formula	space group	case	theory	remark	result	lab value
MnBr2	-	sheet, +1% biaxial strain in its plane	LDA (VWN)	-	calculated band gap 1.34 eV	-
Pb2TiSnO6	Pmm2	-1% biaxial strain in the (100) plane	DFT (PBE)	-	calculated band gap 2.10 eV	-
CdIn2SnSb4	Cm	(001) biaxial strain, ε = +0.75%	DFT (r2SCAN)	-	calculated band gap 0.00 eV	-
chalcopyrite ZnSiAs2	I-42d	(100) biaxial strain, ε = -3%	HSE06@PBE	-	calculated band gap 1.46 eV	unstrained ZnSiAs2 (I-42d): band gap = 1.7 eV
DyCrSb3	Pbcm	-	DFT (PBE)	-	formation energy -0.42 eV/atom	-
Li2AgAl3O6	C2/m	(001) biaxial strain, ε = -2.4%	DFT (PBE)	-	lattice constant a 10.40 Å; lattice constant b 2.805 Å; lattice constant c 8.719 Å; density 4.483 g/cm³; mean distance to the nearest neighbour 1.980 Å; shortest distance from Al to its first shell of neighbours 1.860 Å	-
WCoNiSi6	P3m1	-	MACE-MPA-0 (machine-learned potential)	-	volume 13.9 Å³/atom	-
Sr2RuNbO6	I4/m	(001) biaxial strain, ε = -0.8%	DFT (PBEsol)	-	density of states within about 0.2 eV of the Fermi level 0.333 states/eV per atom; spin polarisation near the Fermi level -72.71 %; largest spin moment on one atom 0.747 μB; energy relative to the unstrained cell 1.752 meV/atom; mean in-plane stress, positive in tension -2.751 GPa	-
MnFe2Pd4Pt5	Pmm2	-1% [010] uniaxial strain	DFT (PBE)	-	calculated band gap 0.00 eV	-
CdAs2	I4122	-	DFT (r2SCAN)	-	volume 25.5 Å³/atom	-
FeCoPtNi	Pmmm	+1.6% biaxial strain in the (010) plane	optB88-vdW	-	volume 12.6 Å³/atom	-
4H-SiC	P63mc	started as P63mc (form 1)	rSCAN	-	energy relative to the zinc blende structure -0.33 meV/atom	-
ordered In0.5Al0.5N	P3m1	(0001) biaxial strain, ε = -1%	HSEsol	-	calculated band gap 1.87 eV	In0.5Al0.5N (alloy, wurtzite, P63mc): optical gap = 2.56 eV (film, sputtered on sapphire, degenerate n-type 10^20-10^21 cm-3, Burstein-Moss shifted)
Ti6Co3Al7	Pmm2	pressure: 10 GPa	DFT (PBEsol)	-	magnetic moment 0.00 μB/atom	-
WZrGe2	P4/mmm	pressure: 5 GPa	DFT (PBEsol)	-	density of states within about 0.2 eV of the Fermi level 0.657 states/eV per atom; mean Fermi velocity 4.273 10⁵ m/s	-
NaSr3VO6	R-3c	-	PBE+U	-	formation energy -2.83 eV/atom	-
Sr2ZrTiO6	I4/m	+0.5% uniaxial strain along [001]	rigid-ion Morse (force field)	-	energy relative to the unstrained cell 0.215 meV/atom; uniaxial stress, positive in tension 1.045 GPa	-
Ga4Al3As7	Cm	Cm-ordered, unlike-pair fraction 48%	GFN1-xTB (tight binding)	-	bulk modulus 61 GPa	-
Ba2CuSe3	P-6	pressure: 4.5 GPa	DFT (r2SCAN)	doubtful: the average over energy may be far from the value at the Fermi level itself, and can even change the other way	density of states within about 0.2 eV of the Fermi level 0.959 states/eV per atom	-
SiO2	Ima2	-	PET-OMat-S (machine-learned potential)	-	volume 18.4 Å³/atom	SiO2 (P3121): volume = 12.56 Å³/atom (diffraction)
HfNbN2	P3m1	-	MACE-MPA-0 (machine-learned potential)	doubtful: it relaxed to a cell whose proportions differ from the given one's by over 8%; without LO-TO splitting	highest zone-center phonon 469 cm-1	-
CdZnSeTe	Pmm2	(100) biaxial strain, ε = -2.4%	DFT (PBE)	-	energy relative to the unstrained cell 9.101 meV/atom; mean in-plane stress, positive in tension -1.964 GPa	-
TiSiC2	R3m	-0.75% biaxial strain in the (0001) plane	DFT (PBEsol)	-	lattice constant a 3.146 Å; lattice constant c 16.06 Å; density 3.619 g/cm³; mean distance to the nearest neighbour 1.923 Å; shortest distance from Si to its first shell of neighbours 1.901 Å; longest distance from Si to its first shell of neighbours 1.907 Å	-
ordered ZnS0.2Te0.8	R3m	(0001) biaxial strain, ε = -1.2%	Stillinger-Weber (force field)	-	energy relative to the unstrained cell 3.411 meV/atom; mean in-plane stress, positive in tension -1.815 GPa	-